Computed values

DFT (r2SCAN) predicts that Mg2ZrNi2 (I4/mmm, #139) has a net moment of 0.00 μB/atom.
DFT (r2SCAN) gives ordered Ge0.5Si0.5O2 (I41md, #109) a net moment of 0.00 μB/atom.
DFT (r2SCAN) predicts that SrAl2O4 (Pnma, #62) has a density of 4.80 g/cm³, an energy above competing phases of 162 meV/atom and a cohesive energy of 6.07 eV/atom.
HSE06+D3 gives Mg2SnSe4 (I-4) a net moment of 0.00 μB/atom.
r²SCAN+rVV10 gives Au3TaTe4 (P-43m, #215) a volume of 30.0 Å³/atom.
DFT (r2SCAN) predicts that Ba3AlGeF5 (R-3m, #166) has a density of 4.77 g/cm³, an energy above competing phases of 23 meV/atom and a cohesive energy of 5.05 eV/atom.
DFT-PBEsol gives the cation-first ZnSe-on-Ga3InAs4 heterojunction at a strain of −0.5% a size of the barrier's strain of 1.86 %.
Our DFT code (r²SCAN) gives a crystal of GaP grown at anion share 0.7 and a temperature of 600 °C, with beryllium doping of 10^18 per cm³ a log10 of the holes per cm³ of 17.91, a log10 of the solubility per cm³ of 18.87 and a supersaturation of -0.307 eV.
HSE06 with charged-cell correction predicts that WSe2 doped to 10^20.5 cm⁻³ with niobium, grown at 1100 °C in 10^−3.5 bar of hydrogen with the anion chemical potential a fraction 0.3 of the way from the anion-poor to the anion-rich limit, and subsequently annealed at 425 °C has an acceptor level of 0.139 eV.
DFT (r2SCAN) predicts that La2CeO5 (R-3m, #166) has a volume of 15.3 Å³/atom.
Quantum ESPRESSO (PBE, equivalent core) gives the Si–O–Si dimer capped by H3C– on the left and –OH on the right a Si 2p shift of the left atom of 1.29 eV and a Si 2p shift of the right atom of 1.82 eV.
DFT (r2SCAN) gives alpha-SnO (P4/nmm, #129) an energy of formation of -1.36 eV/atom. When SnO (P4/nmm) is measured, the formation enthalpy is -280.7 kJ/mol (298 K).
DFT-PBEsol gives CrOBr (Pmmn, #59) (compare: mixture) a volume in PBEsol of 17.55 Å³ per atom, a formation energy in PBEsol of -1.380 eV per atom and a largest moment on an atom in PBEsol of 2.38 μB. In experiments on it, the volume is 17.40 Å³/atom (diffraction).
hybrid DFT (HSE06) gives ZrNCl (P-3m1, #164) a calculated band gap of 2.14 eV. As measured, ZrNCl (R-3m) has a band gap of 2.5 eV.
vdW-DF-cx predicts that CaGeCl4 (C2/m, #12) has a density of 2.61 g/cm³ and an energy above competing phases of 19 meV/atom.
DFT (r2SCAN) gives In2Ti4N3 (P-3m1) a calculated band gap of 0.00 eV.
hybrid DFT (HSE06) predicts that Cs2ZrCl6 (Fm-3m, #225) has a calculated least direct gap of 4.97 eV. As measured, Cs2ZrCl6 (Fm-3m) has an optical gap of 4.77 eV (nanostructure, UV-visible absorption onset).
Our DFT code (PBEsol) predicts that HfO2: monoclinic HfO2 with 1 N and 1 O added, in charge state −1, structure 97fe2a has an energy from the start of -1.17 eV.
DFT (r2SCAN) gives Ba2GdNbO6 double perovskite (I4/m, #87) (remark: the magnetic order is undecided) a largest atomic moment of 6.84 μB, a magnetisation of 0.53 T and a lead of parallel spins over the best other order of 0.0 meV per magnetic atom.
DFT (r2SCAN) gives Pr4Mg4H (P4/mmm, #123) (remark: 4f moments left out; the magnetic order is undecided) a net moment of 0.02 μB/atom.
Our DFT code (LDA) gives Ca on H on 3-plane ZnS on GaP(110) an electron barrier of 0.921 eV and a log10 of the density of mid-gap states of 12.31 per eV and cm².
DFT (r2SCAN) gives NiInSn (R-3m) a density of 8.27 g/cm³, an energy above competing phases of 5 meV/atom, a cohesive energy of 3.63 eV/atom and a states at Fermi level of 0.35 per eV per atom.
DFT-PBEsol gives Ni31Ge6Si6 (P321, #150) a net moment of 0.00 μB/atom.
DFT (r2SCAN) gives La(OH)2Br (P21/m, #11) a hole self-trapping energy of 0.47 eV and a depth of the self-trapped hole's level of 1.70 eV.